Computed values

compound, symmetry, case, theory, computed band gap [eV], measured
tetragonal InMnRh2, P4/mmm, -, SCAN, 0.0, -
monoclinic Br3Cl2GeITl2, Cm, -, MVS, 1.2, -
tetragonal CFN, I4mm, -, HSE06+D3, 7.6, -
Ga2S2Te, Immm, -, r2SCAN, 0.0, -
hexagonal lutecium, P63/mmc, -1.5% uniaxial strain along [11-20], HSE06, 0.0, "unstrained Lu (P63/mmc): band gap = 0 eV (a metal, no gap)"
trigonal magnesium fluorotitanate, P-31c, -, SCAN, 5.3, -
monoclinic LuMg3N3O3Ti2, C2/m, -, HISS, 0.0, -
tetragonal Co3Fe2Mn5, P4/mmm, +2% biaxial strain in the (100) plane, SOGGA, 0.0, -
trigonal ordered GaSe0.625S0.375, P3m1, at 0.5 GPa, HSE06+D3, 2.0, -
triclinic C4H8N10O8, P-1, -3% biaxial strain in the (001) plane, rVV10, 2.5, -
Cd3ZnS4, P-43m, -, evGW@r²SCAN, 2.7, -
tetragonal Fe2P2U, P4/nmm, -, PBEsol+SOC, 0.0, -
triclinic C18H12Br4, P-1, +1.2% biaxial strain in the (001) plane, M06-HF, 6.8, -
VPd2, Immm, -2% biaxial strain in the (010) plane, PBEsol, 0.0, -
monoclinic Ag5Pd4, C2/m, +0.75% biaxial strain in the (001) plane, MS0, 0.0, -
tetragonal yttrium oxide bromide, P4/nmm, -, rev-vdW-DF2, 4.3, -
cubic tantalum disulphide, Pa-3, -, OFR2, 0.0, -
rhombohedral Cs2HgNa2Sb2, R-3m, -, HSE06, 1.3, -
Al6Si5, R-3c, -, MN12-SX, 1.1, -
Sr2Ca2SiGe, Imma, -1.5% biaxial strain in the (001) plane, HSE06, 0.8, -
orthorhombic Cs3I2ORb, Immm, "+2% biaxial strain in the (001) plane, other dimensions held", r2SCAN, 1.3, -
Ta3B4, Immm, +2.4% biaxial strain in the (001) plane, SCAN, 0.0, -
tetragonal Co3CuPt4, P4/mmm, -, r²SCAN+rVV10, 0.0, -
hexagonal MnN3Sr3, P63/m, +0.5% biaxial strain in the (0001) plane, r2SCAN, 0.0, -